First-principles data

Experimentally, Tl3AsS4 (Pnma) has a = 8.894, b = 10.855, c = 9.079 Å (diffraction, on the paper's own axes). We ran PBE+D3 on Tl3AsS4 fangite (remark: D3 may have made this false) and found that its length of lattice vector a is 9.058 angstrom, its unit-cell edge length b is 11.086 angstrom and its c is 9.373 angstrom.
When GeTe (Fm-3m) is measured, a = 6.01 Å (rocksalt). When cubic germanium(II) telluride is calculated with B3LYP, the length of lattice vector a is 6.135 angstrom.
In the lab, Mg3(BO3)2 (Pnnm) shows a = 4.497, b = 5.398, c = 8.416 Å (diffraction, on the paper's own axes). When kotoite-type trimagnesium diborate is calculated with HSEsol, the length of lattice vector a is 4.470 angstrom, the unit-cell edge length b is 5.346 angstrom and the c is 8.364 angstrom.
We ran PBEsol on beryllium hexaaluminate (P2_1/c) and found that its length of lattice vector a is 8.942 angstrom, its unit-cell edge length b is 13.852 angstrom, its c is 9.575 angstrom and its lattice angle β is 90.03 deg.
We ran PBEsol on strontium lithium aluminum nitride (P-1) and found that its length of lattice vector a is 5.829 angstrom, its unit-cell edge length b is 7.462 angstrom, its c is 9.909 angstrom, its unit cell angle ∠(b, c) is 83.56 deg, its lattice angle β is 76.81 deg and its unit-cell parameter γ is 79.56 deg.
Experimentally, VMoO5 (P4/n) has a = 6.608, c = 4.265 Å. We ran MS2 on vanadyl molybdate (P4/n) and found that its length of lattice vector a is 6.613 angstrom and its c is 4.355 angstrom.
Experiment gives Mg2Pb (Fm-3m) a = 6.86 Å. When Mg2Pb (Fm-3m) is calculated with HSE06+D3, the length of lattice vector a is 6.693 angstrom.
When Li3BO3 (P21/c) is calculated with RPBE, the length of lattice vector a is 3.375 angstrom, the unit-cell edge length b is 9.315 angstrom, the c is 8.500 angstrom and the lattice angle β is 101.88 deg.
Experimentally, Bi2I4O13 (P212121) has a = 5.683, b = 12.394, c = 16.849 Å (163 K, diffraction, on the paper's own axes). We ran r2SCANh on Bi2I4O13 (P212121) and found that its length of lattice vector a is 5.760 angstrom, its unit-cell edge length b is 12.361 angstrom and its c is 16.889 angstrom.
We ran RPBE on Tl2Te3 (Cc) (remark: it relaxed far from the starting structure) and found that its length of lattice vector a is 12.621 angstrom, its unit-cell edge length b is 7.136 angstrom, its c is 10.813 angstrom and its lattice angle β is 120.57 deg.
Experiment gives BaTi4O9 (Pmmn) a = 3.794, b = 14.527, c = 6.293 Å (on the paper's own axes). We ran HSEsol on BT4 (Pmmn) and found that its length of lattice vector a is 3.749 angstrom, its unit-cell edge length b is 14.431 angstrom and its c is 6.250 angstrom.
In the lab, LaSi2 (I41/amd) shows a = 4.281, c = 13.75 Å (α-ThSi2 type). We ran PBE0 on α-ThSi2-type lanthanum disilicide and found that its length of lattice vector a is 4.398 angstrom and its c is 13.453 angstrom.
In the lab, Li2O (Fm-3m) shows a = 4.628 Å (antifluorite). We ran BEEF-vdW on dilithium oxide (Fm-3m) and found that its length of lattice vector a is 4.650 angstrom.
Measurements on CuAlTe2 (I-42d) find a = 5.964 Å (chalcopyrite). We ran vdW-DF2 on CuAlTe2 (I-42d) and found that its length of lattice vector a is 6.282 angstrom and its c is 12.388 angstrom.
As measured, ZnGeP2 (I-42d) has a = 5.46, c = 10.71 Å (chalcopyrite, 298 K). When chalcopyrite-type zinc germanium diphosphide is calculated with vdW-DF-cx, the length of lattice vector a is 5.441 angstrom and the c is 10.725 angstrom.
When the barium zinc vanadium oxide Ba2ZnV2O8 (P2_1/c) is calculated with BEEF-vdW, the length of lattice vector a is 8.143 angstrom, the unit-cell edge length b is 16.462 angstrom, the c is 6.237 angstrom and the lattice angle β is 90.35 deg.